formula & space group & system & method & volume [Å³/atom] & experiment \\
\hline
Fe3Pt3PdNi5 & Pm & +0.5% uniaxial strain along [100] & PET-OMat-S (machine-learned potential) & 12.9 & - \\
Zr$_{2}$W$_{3}$N$_{5}$ & R$\bar{3}$m & at a pressure of 20 GPa & PBEsol & 10.1 & - \\
LaScAl2O6 & P4/mmm & - & LDA & 9.8 & - \\
ordered Sc$_{0.5}$Ga$_{0.25}$Al$_{0.25}$N & Imm2 & +1.5% uniaxial deformation along [010] & PBEsol & 10.3 & - \\
SrZrNi$_{4}$P$_{4}$ & C2/m & -1.5% equibiaxial strain in (100) & PET-OMat-S (machine-learned potential) & 13.9 & - \\
Li2F & P-3m1 & -0.8% uniaxial strain along [11-20] & PBE & 12.2 & - \\
MgTiO$_{3}$ & P4mm & - & PBEsol & 12.2 & MgTiO3 (R-3): volume = 10.25 Å³/atom (diffraction) \\
PbSn$_{4}$Te$_{5}$ & I4/mmm & - & PBEsol & 31.6 & - \\
Ag2CeAs2 & P-3m1 & - & PBE & 22.4 & - \\
ScB2N3 & R-3c & - & rev-vdW-DF2 & 10.0 & - \\
ordered Zr$_{0.75}$Ti$_{0.25}$O$_{2}$ & P$\bar{4}$m2 & at a pressure of 2.5 GPa & PET-OMAD-S (machine-learned potential) & 10.6 & - \\
ordered W$_{0.5}$Mo$_{0.5}$N & Pmm2 & - & PBE & 10.3 & - \\
ordered Hf$_{0.5}$Zr$_{0.5}$O$_{2}$ & Cmmm & +1.5% equibiaxial strain in (001) & PBE & 13.2 & - \\
post-perovskite CaIrO$_{3}$ & - & -0.5% equibiaxial strain in (001) & PET-OMat-S (machine-learned potential) & 11.6 & unstrained CaIrO3 (Cmcm): volume = 11.29 Å³/atom (2 K, diffraction) \\
LaLuAl2O6 & Pmma & -3.6% biaxial strain in the (010) plane & PBE & 10.1 & - \\
CaF2-type NiSi$_{2}$ & - & at a pressure of 4.5 GPa & RPBE & 13.3 & NiSi2 (Fm-3m) at ambient pressure: volume = 13.17 Å³/atom (diffraction) \\